Calculated properties

Q: What does DFT (PBE) give for orthorhombic TiSi₃O₈ in Immm, orthorhombic?
A: The directionally averaged hole effective mass (harmonic mean) is 1.475 m₀.

Task: estimate the DFT (PBE) result for a Co-on-Pt substitution (CoPt) in LT-TiPtGe (1 of 8 replaced).
Answer: lattice constant a 5.949 Å, average nearest-neighbor distance at the 8-coordinate dopant site 2.469 Å and volumetric strain based on volume per atom -1.884 %

Task: estimate the PET-OMat-S+D3(BJ) (machine-learned potential) result for the hexagonal LiBaBi (101̄0) surface in P6̄2m, hexagonal (d_slab = 21.8 Å).
Answer: surface energy per unit area 0.65 J m-2

Task: estimate the SCAN result for tetragonal zirconium trialuminide.
Answer: average DOS within approximately ±0.4 eV of the Fermi level 0.256 states/eV per atom

Q: What does DFT (r2SCAN) give for the (100) surface of In3GaTe2Se2 in C2 (12.2 Å film) (remark: doubtful: the cells may differ in a second way, such as a distortion that only some of them made, so their differences needn't come from the stated change)?
A: The surface energy per unit area is 0.12 J m-2.

Q: What does DFT (LDA) give for monoclinic Mo₂ReS₅Se in Cm, monoclinic?
A: The E_f is -0.89 eV/atom.

Q: What does DFT (PBEsol) give for the trigonal Ti₃CN₂ (101̄0) surface in P3̄m1, trigonal (d_slab = 5.2 Å)?
A: The average DOS within approximately ±0.2 eV of the Fermi level is 0.504 states/eV per atom.

Task: estimate the HSE06@PBE result for the (100) surface of CsLiTeO4 in I-4 (15.1 Å film).
Answer: computed direct gap Eg,dir 4.406 eV

Q: What does PET-OMat-S (machine-learned potential) give for rhombohedral Zr₃Sn₃N₈ in R3̄m, rhombohedral?
A: The shear modulus (VRH average) is 87.24 GPa, the VRH Young's modulus is 223.3 GPa, the elastic modulus C11 is 314.5 GPa, the elastic modulus C12 is 106.3 GPa, the elastic modulus C13 is 91.48 GPa and the elastic modulus C33 is 315.3 GPa.

Q: What does DFT (r2SCAN) give for orthorhombic Nb₃V₂CN₄ in Amm2, orthorhombic?
A: The lattice constant a is 2.791 Å, the unit-cell parameter b is 2.901 Å and the unit-cell edge length c is 24.93 Å.

Task: estimate the DFT (LDA) result for the B1 lithium chloride (001) surface (d_slab = 7.6 Å).
Answer: surface energy per unit area 0.26 J m-2

Task: estimate the CHGNet 0.3.0 (machine-learned potential) result for gallium-I (remark: doubtful: it relaxed to a cell whose proportions differ from the given one's by over 8%).
Answer: average volume per atom 20.6 Å³ per atom
Experiment gives Ga (Cmce) a volume of 19.47 Å³/atom (diffraction).

Task: estimate the DFT (PBEsol) result for a neutral Cr vacancy defect (VCr) in tetragonal manganese chromite in I4₁md, tetragonal (28 atoms per supercell).
Answer: average outward breathing displacement of the defect's nearest neighbours 0.196 Å and largest displacement magnitude among host-lattice atoms 0.257 Å

Task: estimate the DFT (PBEsol) result for the tetragonal ditantalum silicide (101) surface in I4/mcm, tetragonal (d_slab = 5.9 Å) (remark: doubtful: it includes the strain energy of another functional's geometry).
Answer: surface energy per unit area 2.98 J m-2

Q: What does rVV10 give for the (110) surface of PbSn4Se5 in I4/mmm (6.0 Å film)?
A: The computed bandgap energy is 0.60 eV.

Q: What does MACE-MPA-0+D3(BJ) (machine-learned potential) give for hexagonal aluminum monoxycarbide in P6̄m2, hexagonal?
A: The average volume per atom is 10.8 Å³ per atom.